* orthorhombic MgGaAlO4 in Imma: PBEsol volume 10.0 Å³ per atom
* RbLiCl2 in Cmcm, S substituting for Cl (4-fold site), 1 in 24: r2SCAN net spin moment of the cell 1 μB, largest spin moment on one atom 0.664 μB
* monoclinic Ba3Sc2Bi4 in C2/m, neutral vacant Ba site (3-fold site), 27-atom cell, chemical potentials of the pure elements: r²SCAN+rVV10 (remark: doubtful: it includes the strain energy of another functional's geometry) formation energy 4.24 eV
* monoclinic Pt4Cu in C2/m, Fe-on-Cu substitution, 1 in every 6 substituted: r2SCAN (remark: doubtful: the average over energy may be far from the value at the Fermi level itself, and can even change the other way) density of states within about 0.4 eV of the Fermi level 1.008 states/eV per atom
* hexagonal V4GaC3 in P63/mmc, B-on-C substitution (site 1 of 2), x_B = 16.7%: TM density of states within about 0.4 eV of the Fermi level 0.414 states/eV per atom
* monoclinic MgPt5Pd2 in C2/m, Ag-on-Pd substitution, 1 in every 8 substituted: r2SCAN lattice constant a 5.541 Å, lattice constant b 5.541 Å, lattice constant c 8.374 Å, mean distance from the doped site to its 12 nearest neighbours 2.808 Å, change in volume per atom 0.441 %
* tetragonal ScCr2Ga4 in I4/mmm, (101) facet, 3.9 Å thick: PBEsol+SOC calculated band gap 0.00 eV
* CaHgI2 in R-3m, (11-20) surface, 11.0 Å film: LDA (remark: doubtful: it includes the strain energy of another functional's geometry) surface energy 0.19 J/m²
* monoclinic Sr4AsPClBr in P2/m: HSE06 elastic Debye temperature 232.9 K
* monoclinic Cs2Ga2As2O in C2/m: PBEsol formation energy -0.86 eV per atom
* M-type GdTaO4 in C2/c, Re substituting for Ta, 1 in 4: PBEsol lattice constant a 6.959 Å, lattice constant b 11.01 Å, lattice constant c 5.052 Å, mean distance from the doped site to its 4 nearest neighbours 1.892 Å, change in volume per atom -0.369 %
* ScHfRhZn in P4mm: r²SCAN+SOC formation energy -0.65 eV per atom
* BaCo2N2, thin (101)-oriented layer, thickness t ≈ 8 Å (ordered-cell indices), Cu substitution at the outermost Co sites: WC density of states within about 0.2 eV of the Fermi level 0.458 states/eV per atom, spin polarisation near the Fermi level -23.66 %, largest spin moment on one atom 0.749 μB
* tetragonal HoAu2 in I4/mmm: PET-OMat-S (machine-learned potential) volume 20.9 Å³ per atom [experiment: volume 20.15 Å³/atom (diffraction)]
* tetragonal Pt3Cu4 in I4/mmm, (100) facet, 6.8 Å thick: r²SCAN+SOC calculated band gap 0.00 eV
* orthorhombic Zr3Co3Zn2Hg in Amm2: MACE-MPA-0 (machine-learned potential) bulk modulus 127 GPa